When titanium monoselenide (TiSe) in P63/mmc, hexagonal is calculated with hybrid DFT (HSE06) (remark: without LO-TO splitting), the highest-frequency Γ mode without LO–TO splitting is 279 cm-1.
When Zn7S3Te4 in Imm2, orthorhombic is calculated with hybrid DFT (HSE06) (remark: without LO-TO splitting), the highest-frequency Γ mode without LO–TO splitting is 320 cm-1.
When In7P3As4 in R3m, rhombohedral is calculated with PET-OMAD-S (machine-learned potential) (remark: without LO-TO splitting), the highest-frequency Γ mode without LO–TO splitting is 320 cm-1.
We ran DFT (PBEsol) on Al2NbMo in P4/mmm, tetragonal (remark: without LO-TO splitting) and found that its highest-frequency Γ mode without LO–TO splitting is 347 cm-1.
We ran DFT (PBEsol) on Be5STe4 in R3m, rhombohedral (biaxially strained by +2% in the (10-10) plane, cell otherwise fixed) (remark: without LO-TO splitting) and found that its highest-frequency Γ mode without LO–TO splitting is 564 cm-1.
When Sn2AlMgBa in I-4m2, tetragonal (shear strain of +1.5% between the [001] and [100] directions) is calculated with DFT (r2SCAN) (remark: without LO-TO splitting), the highest-frequency Γ mode without LO–TO splitting is 245 cm-1.
We ran HSE06+D3(BJ) on BiSbSe2Te in P21/m, monoclinic (pressure: 3 GPa) (remark: without LO-TO splitting) and found that its highest-frequency Γ mode without LO–TO splitting is 204 cm-1. In the lab, BiSbSe2Te (alloy, R-3m) at ambient pressure shows a highest zone-centre phonon of 186.6 cm⁻¹ (5 K, Raman).
When stannite SnCdAg2Se4 (+1.5% (110) biaxial strain) is calculated with DFT (r2SCAN) (remark: without LO-TO splitting), the highest-frequency Γ mode without LO–TO splitting is 224 cm-1.
We ran DFT (PBEsol) on Mg3HgTe4 in P-43m (-1.5% uniaxial strain along [001]) (remark: without LO-TO splitting) and found that its highest-frequency Γ mode without LO–TO splitting is 266 cm-1.
When silver cadmium iodide (Ag2CdI4) in I-42m, tetragonal (+1.2% (100) biaxial strain) is calculated with HISS (remark: without LO-TO splitting), the highest-frequency Γ mode without LO–TO splitting is 143 cm-1.
We ran DFT (PBEsol) on RhAsSe in P213 (remark: without LO-TO splitting) and found that its highest-frequency Γ mode without LO–TO splitting is 276 cm-1.
We ran PET-OMAD-S (machine-learned potential) on GaPtMg2Sr in I4mm, tetragonal (remark: without LO-TO splitting) and found that its highest-frequency Γ mode without LO–TO splitting is 269 cm-1.
When TiGe in Pnma, orthorhombic is calculated with DFT (PBEsol) (remark: without LO-TO splitting), the highest-frequency Γ mode without LO–TO splitting is 311 cm-1.
We ran DFT (PBEsol) on CuMgP in P4/nmm, tetragonal (remark: without LO-TO splitting) and found that its highest-frequency Γ mode without LO–TO splitting is 345 cm-1.
When Bi2In2PdAg in F222, orthorhombic is calculated with hybrid DFT (HSE06) (remark: without LO-TO splitting), the highest-frequency Γ mode without LO–TO splitting is 146 cm-1.
We ran PET-OMat-S (machine-learned potential) on Hg7S4Te3 in R3m, rhombohedral (remark: without LO-TO splitting) and found that its highest-frequency Γ mode without LO–TO splitting is 256 cm-1.